First-principles data

ordered In0.5Ga1.5O3 (space group R3), biaxially strained by +1.2% in the (0001) plane by DFT (PBEsol) -> V/N 10.6 Å3/atom
ordered Hf0.5Ti0.5O2 (space group P-4m2), at 5 GPa by DFT (PBE) -> V/N 10.4 Å3/atom
Ba4Ti3O10 (space group Cmce), at 9 GPa by r2SCAN meta-GGA -> V/N 13.1 Å3/atom
BaSrTi2O6 (space group Fm-3m), uniaxially strained by -3% along [001] by rigid-ion Morse (force field) -> E_strain 5.801 meV per atom, uniaxial stress (tension positive) -5.120 GPa
Na2GeO3 (space group Cmc21) by DFT (PBEsol) -> V/N 14.0 Å3/atom; vs observed: volume = 13.83 Å³/atom (diffraction)
Co3Ni4Sn4 (space group P3m1) by DFT-LDA -> density of states within about 0.4 eV of the Fermi energy 0.928 states/eV per atom, highest spin moment of any atom 0.000 μ_B
Mn3IrN (space group Pm-3m) by DFT (PBEsol) (remark: doubtful) -> V/N 10.2 Å3/atom; vs observed: volume = 11.98 Å³/atom (diffraction)
Ba2VRuO6 (space group Fmmm) by PBE+U -> E_f -2.54 eV atom⁻¹